First-principles data

According to r2SCAN+D3(BJ)-ATM+SOC, CuZn2Zr3 [P4mm] has a density of electronic states g(E) within roughly 0.2 eV on either side of the Fermi level of 0.620 states/eV per atom.
At the PET-OMat-S (machine-learned potential) level, C2NbZr [R3m] shows a formation enthalpy of -0.49 eV atom⁻¹.
At the SOGGA level, AgScSn [Amm2] shows a V/N of 20.1 Å³ per atom. Experimentally, AgScSn (P-62m) has a volume of 20.94 Å³/atom (293 K, diffraction).
At the PBEsol+U level, Zn2HfO4 [C2/m] shows a V/N of 12.4 Å³ per atom.
According to PBEsol, HgMg3Se3Te [P3m1] has a C13 of 32.89 GPa, a C33 of 59.17 GPa, a C44 of 12.36 GPa, a Poisson's ratio (Voigt–Reuss–Hill average) of 0.363, a longitudinal sound speed in the polycrystalline material of 3.638 km/s and a polycrystalline transverse sound velocity of 1.685 km/s.
At the PBEsol level, BiCa2MgN [P4/mmm] (in the unit cell of Ca2MgNSb) (remark: without LO-TO splitting) shows a highest optical phonon frequency at Γ of 448 cm-1.
According to mBEEF, Li3O4V [P-43m] has a computed Eg^dir of 4.213 eV. Experimentally, Li3O4V (Pmn21) has an optical gap of 3.87 eV (single crystal, UV-visible transmission edge).
At the HSE06 level, Hf2Pt3Al [R-3m] shows a V/N of 16.8 Å³ per atom.
At the PBEsol level, Sn3C2Si3 [P3m1] shows a density of electronic states g(E) within roughly 0.2 eV on either side of the Fermi level of 0.322 states/eV per atom.
According to PET-OMat-S+D3(BJ) (machine-learned potential), Zn5S2Se2Te [R3m] (remark: without LO-TO splitting) has a highest optical phonon frequency at Γ of 329 cm-1.
According to HISS, Ag2AsBa4P [P2/m] (remark: doubtful) has an electron effective mass m* of 0.33 m0.
According to MACE-MPA-0 (machine-learned potential), CdO6Ta2 [Imm2] (remark: without LO-TO splitting) has a highest optical phonon frequency at Γ of 890 cm-1.